{"formula": "trigonal In2PAs", "sg": "P3m1, #156", "case": "Si incorporated on the As sublattice (site 3 of 3), 8.33% Si", "xc": "HSE06", "theoretical E_LUMO − E_HOMO [eV]": 0.000}
{"formula": "monoclinic TaNbAsP", "sg": "Pc, #7", "case": "Hf incorporated on the Nb sublattice, 1 in 8", "xc": "r2SCAN", "theoretical E_LUMO − E_HOMO [eV]": 0.000}
{"formula": "tetragonal InGa2N3", "sg": "I-4m2, #119", "case": "neutral Ga-site vacancy, 30-atom cell", "xc": "HSE06@PBE", "theoretical E_LUMO − E_HOMO [eV]": 0.542, "total spin moment m_s of the cell [μ_B]": 2.989, "largest on-site spin moment [μ_B]": 0.240}
{"formula": "SnSi2", "sg": "Cm", "case": "neutral Sn vacancy, 30-atom cell", "xc": "PBEsol", "theoretical E_LUMO − E_HOMO [eV]": 0.000}
{"formula": "Cd2Hg3Se2Te3", "sg": "Cm", "case": "P substituting for Se (next to 3 Cd and 1 Hg), 1 in 6", "xc": "PBEsol", "theoretical E_LUMO − E_HOMO [eV]": 0.000}
{"formula": "orthorhombic GeS", "sg": "Pnma", "case": "Al substituting for Ge, 25% Al", "xc": "LDA", "theoretical E_LUMO − E_HOMO [eV]": 0.000}
{"formula": "PbSn2SSe2", "sg": "P3m1", "case": "Bi substituting for Sn (next to 3 S and 3 Se), 12.5% Bi", "xc": "rVV10", "theoretical E_LUMO − E_HOMO [eV]": 0.000}
{"formula": "trigonal Hg2SSe", "sg": "P3m1, #156", "case": "Bi incorporated on the S sublattice (site 1 of 2), 1 in 8", "xc": "HSE06", "theoretical E_LUMO − E_HOMO [eV]": 0.000}
{"formula": "trigonal SiGe", "sg": "P3m1, #156", "case": "neutral Si-site vacancy (site 2 of 4), 32-atom cell", "xc": "vdW-DF-C09", "remark": "doubtful: the cell, or its vacuum, may be too small for this result", "theoretical E_LUMO − E_HOMO [eV]": 0.000}
{"formula": "tetragonal TlInTe2", "sg": "I4/mcm", "case": "Pb substituting for In, 25% Pb", "xc": "PBEsol", "theoretical E_LUMO − E_HOMO [eV]": 0.000}
{"formula": "monoclinic Hf3ZrSe8", "sg": "P2/m, #10", "case": "P incorporated on the Se sublattice (site 2 of 4), 1 in 16", "xc": "rev-vdW-DF2", "theoretical E_LUMO − E_HOMO [eV]": 0.000, "theoretical maximum gap around the Fermi energy [eV]": 0.203}
{"formula": "monoclinic SnGe3Si2N8", "sg": "Pm, #6", "case": "C incorporated on the N sublattice (site 7 of 8), 1 in 16", "xc": "HSE06@PBE", "theoretical E_LUMO − E_HOMO [eV]": 1.886, "total spin moment m_s of the cell [μ_B]": 1, "largest on-site spin moment [μ_B]": 0.237}
{"formula": "BiSbSe2", "sg": "P3m1", "case": "neutral Se-on-Bi antisite (site 2 of 3), 36-atom cell", "xc": "PBE0", "remark": "doubtful: the step to a band edge, which was taken from another method's bands, may not hold here", "theoretical E_LUMO − E_HOMO [eV]": 0.000}
{"formula": "rhombohedral NaLiTa2O6", "sg": "R3, #146", "case": "neutral Ta-site vacancy (site 1 of 2), 40-atom cell", "xc": "mBJ", "theoretical E_LUMO − E_HOMO [eV]": 3.637}
{"formula": "monoclinic FePS3", "sg": "C2/m, #12", "case": "Cl incorporated on the S sublattice (site 1 of 2), 5.56% Cl", "xc": "LDA", "remark": "doubtful: the moment doesn't fit the electron count, so bands are partly filled on this k-mesh", "theoretical E_LUMO − E_HOMO [eV]": 0.000}
{"formula": "trigonal In2AlN3", "sg": "P3m1, #156", "xc": "PBEsol", "theoretical E_LUMO − E_HOMO [eV]": 0.182}
{"formula": "orthorhombic SnSiGe2", "sg": "Pmm2, #25", "case": "neutral Si-site vacancy, 32-atom cell", "xc": "PBE", "theoretical E_LUMO − E_HOMO [eV]": 0.000}
{"formula": "trigonal GaIn2AsSb2", "sg": "P3m1, #156", "case": "neutral In self-interstitial, 24-atom cell", "xc": "LDA", "theoretical E_LUMO − E_HOMO [eV]": 0.000}
{"formula": "tetragonal YScInN3", "sg": "I4mm, #107", "case": "Si incorporated on the N sublattice (next to 4 In, 1 Sc and 1 Y), 1 in 15", "xc": "LDA", "theoretical E_LUMO − E_HOMO [eV]": 0.000}
{"formula": "α-PbO2-type ZnF2", "case": "Cu incorporated on the Zn sublattice, 25% Cu", "xc": "r2SCAN0+D4", "theoretical E_LUMO − E_HOMO [eV]": 6.043, "total spin moment m_s of the cell [μ_B]": 1, "largest on-site spin moment [μ_B]": 0.865}
{"formula": "trigonal MgZnO2", "sg": "P3m1, #156", "case": "N incorporated on the O sublattice (next to 3 Mg and 1 Zn), under +0.8% of biaxial strain in the (0001) plane, 16.7% N", "xc": "HSEsol", "theoretical E_LUMO − E_HOMO [eV]": 1.031, "total spin moment m_s of the cell [μ_B]": 1, "largest on-site spin moment [μ_B]": 0.477}
{"formula": "stishovite (SiO2)", "sg": "P42/mnm", "case": "P substituting for O, under -3.6% of biaxial strain in the (001) plane, 1 in 16", "xc": "PBE0@PBE", "theoretical E_LUMO − E_HOMO [eV]": 2.500, "total spin moment m_s of the cell [μ_B]": 1, "largest on-site spin moment [μ_B]": 0.330}
{"formula": "orthorhombic SiC", "sg": "Amm2, #38", "case": "neutral C-site vacancy (next to 2 C), under +3% of biaxial strain in the (001) plane (on the ordered crystal's own axes), 32-atom cell", "xc": "HSE06", "theoretical E_LUMO − E_HOMO [eV]": 0.000}
{"formula": "β-Mn2V2O7", "sg": "C2/m, #12", "xc": "PBE", "theoretical E_LUMO − E_HOMO [eV]": 0.183, "theoretical maximum gap around the Fermi energy [eV]": 0.217, "experimental value": "band gap 1.75 eV (beta, monoclinic thortveitite-like, powder, UV-vis diffuse reflectance)"}
{"formula": "MgF2", "sg": "P3121", "case": "O substituting for F, 16.7% O", "xc": "HSE06@PBE", "theoretical E_LUMO − E_HOMO [eV]": 3.801, "total spin moment m_s of the cell [μ_B]": 1, "largest on-site spin moment [μ_B]": 0.520}
{"formula": "CdZnSSe", "sg": "P3m1", "case": "neutral Cd interstitial, under +1% of biaxial strain in the (0001) plane (on the ordered crystal's own axes), 36-atom cell", "xc": "HSE06@PBE", "remark": "doubtful: the step to a band edge, which was taken from another method's bands, may not hold here", "theoretical E_LUMO − E_HOMO [eV]": 0.840}
{"formula": "rhombohedral CdZnO2", "sg": "R3m, #160", "case": "P incorporated on the O sublattice (next to 1 Cd and 3 Zn), 7.14% P", "xc": "PBE+D3(BJ)", "theoretical E_LUMO − E_HOMO [eV]": 0.000}
{"formula": "orthorhombic PbS2", "sg": "Ibam, #72", "case": "under +1% of biaxial strain in the (100) plane", "xc": "PBE", "theoretical E_LUMO − E_HOMO [eV]": 0.000}
{"formula": "rhombohedral Cd2Hg2SeTe3", "sg": "R3m, #160", "case": "neutral Cd-site vacancy (next to 4 Te), 32-atom cell", "xc": "PBE", "theoretical E_LUMO − E_HOMO [eV]": 0.000}
{"formula": "trigonal MgCd2ZnO4", "sg": "P3m1, #156", "case": "Ga incorporated on the Cd sublattice (site 1 of 2), 1 in 8", "xc": "LDA", "theoretical E_LUMO − E_HOMO [eV]": 0.000}
{"formula": "trigonal Si2GeSn", "sg": "P3m1, #156", "xc": "PBE", "theoretical E_LUMO − E_HOMO [eV]": 0.000}
{"formula": "trigonal Ce2ZrS6", "sg": "P-3m1, #164", "case": "Y incorporated on the Ce sublattice, 1 in 8", "xc": "r2SCAN", "theoretical E_LUMO − E_HOMO [eV]": 0.000}